Calculated properties

Within r2SCAN, CeGeO4 (I41/a) is found to have a net spin moment of 0.0 Bohr magnetons per atom.

Within r2SCAN+rVV10, the (0001) surface plane of rhombohedral Ti9K4Sb6Te6 (R-3m) is found to have a WF of 3.0 eV.

monoclinic BCN (Pm) was studied in r2SCAN+rVV10, where its bulk elastic modulus equals 152 GPa.

Within r2SCAN, monoclinic HgAg4Ge2S7 (Cc) is found to have a volume of 23 Å³ per atom. As measured, it has a volume of 22.32 Å³/atom (diffraction).

Within r2SCAN, rhombohedral Cu21La24Sb32 (R3) is found to have a crystal density of 7.38 g/cc, a decomposition energy ΔEd (compound minus competing phases) of 11 meV atom⁻¹, an E_coh per atom of 4.32 eV per atom and a DOS at EF of 0.23 per eV per atom.

tetragonal Ti9PtO20 (I-4) was studied in r2SCAN, where its net spin moment equals 0.0 Bohr magnetons per atom.

Within r2SCAN+rVV10, triclinic AuSr16Tl15Br32Cl16 (P1) is found to have a modulus of rigidity of 9 GPa and a Young's modulus of elasticity of 24 GPa.

tetragonal Fe3Te4 (I-42m) was studied in r2SCAN (remark: the magnetic order is undecided), where its site magnetic moment (max.) equals 3.47 Bohr magnetons, its saturation magnetization equals 0.22 T and its energy of the lowest non-ferromagnetic order relative to the ferromagnetic state equals -335 meV per magnetic atom.